Task: estimate the PBEsol result for a (111) slab of TiU (Pmma).
Answer: E_surf 2.27 J/m^2

Task: estimate the r²SCAN+rVV10 result for AlInCuTe4 (P-1).
Answer: ρ 5.49 g/cc, signed distance to the hull of all other phases (positive above) 22 meV per atom and atomization energy per atom 3.29 eV/atom

Q: What does r²SCAN give for Hf11Ga5O22 (Pc) (non-spin-polarized)?
A: The ρ is 9.28 g/cc, the atomization energy per atom is 7.09 eV/atom and the density of states at the Fermi level is 0.041 per eV per atom.

Q: What does r²SCAN give for Nb3Pd4C3 (I4/mmm)?
A: The heat of formation is -0.35 eV/atom.

Task: estimate the r²SCAN result for Ga2N (C222_1).
Answer: ρ 6.02 g/cc, signed distance to the hull of all other phases (positive above) 31 meV per atom, atomization energy per atom 3.89 eV/atom and density of states at the Fermi level 0.08 per eV per atom

Q: What does r²SCAN give for Ba3BiSnO4 (P4/nmm)?
A: The heat of formation is -2.09 eV/atom.

Q: What does r²SCAN+U give for InVO3 (Cc)?
A: The bulk modulus B0 is 190 GPa.

Task: estimate the r²SCAN result for Hf3GeSi (Cmmm).
Answer: bulk modulus B0 146 GPa

Q: What does PBEsol give for Ti2MoFe6 (R-3m)?
A: The computed band gap Eg is 0.00 eV.

Task: estimate the r²SCAN+rVV10 result for RhOSe (F-43m).
Answer: heat of formation -0.45 eV/atom

Task: estimate the r²SCAN result for Heusler InPt2Sc.
Answer: heat of formation -1.01 eV/atom

Q: What does r²SCAN give for BaMg2Sn (P4/nmm)?
A: The heat of formation is -0.47 eV/atom.

Q: What does r²SCAN give for the (102) surface of Cu3Zn2Ga3S8 (P-4)?
A: The E_surf is 0.62 J/m^2.

Task: estimate the r²SCAN result for GaPd6Sb2 (P-62m).
Answer: rigidity modulus 38 GPa and elastic modulus 105 GPa

Task: estimate the PBEsol result for a (10-1) slab of CuFeYGe2 (P2_1/m).
Answer: E_vac − EF 3.44 eV

Task: estimate the r²SCAN result for WMn3N4 (P-43m).
Answer: magnetisation μ₀M with spins free to rotate 0.00 T and net magnetic moment per magnetic atom with unconstrained spin directions 0.00 μB

Task: estimate the r²SCAN+rVV10 result for AlHTe (P6_3/mmc).
Answer: heat of formation -0.20 eV/atom

Experiment gives CsNiF3 (P63/mmc) an ordered moment of 2.26 μB (for Ni, neutron diffraction). Experiment gives CsNiF3 (phase not stated) a saturation moment per atom of 0.12 μB (4.2 K, not the form ordering near 2.7 K).
Q: What does r²SCAN give for hexagonal CsNiF3 (P63/mmc) (remark: the magnetic order is undecided)?
A: The largest site-resolved magnetic moment is 1.70 μB, the μ0M is 0.27 T and the min(E_non-FM) − EFM is 0.0 meV per magnetic atom.

Task: estimate the r²SCAN+rVV10 result for Rb2HgP (P63/mmc).
Answer: heat of formation -0.38 eV/atom

Task: estimate the r²SCAN result for a (01-16) slab of FeTi5Sb6 (P-3m1).
Answer: E_surf 1.14 J/m^2

Task: estimate the r²SCAN result for Ni3Ca2 (P4_332).
Answer: heat of formation 0.12 eV/atom

Task: estimate the r²SCAN result for a (001) slab of GaNbSc (P4/nmm).
Answer: E_surf 0.97 J/m^2

Q: What does r²SCAN+U give for NiY2SrO5 (P4/mbm)?
A: The ρ is 5.89 g/cc and the signed distance to the hull of all other phases (positive above) is 58 meV per atom.

Experiment gives YPO4 (I41/amd) a band gap of 8.1 eV.
Q: What does DD-r²SCANH with spin-orbit coupling give for YPO4 (P-62m)?
A: The computed band gap Eg is 7.22 eV.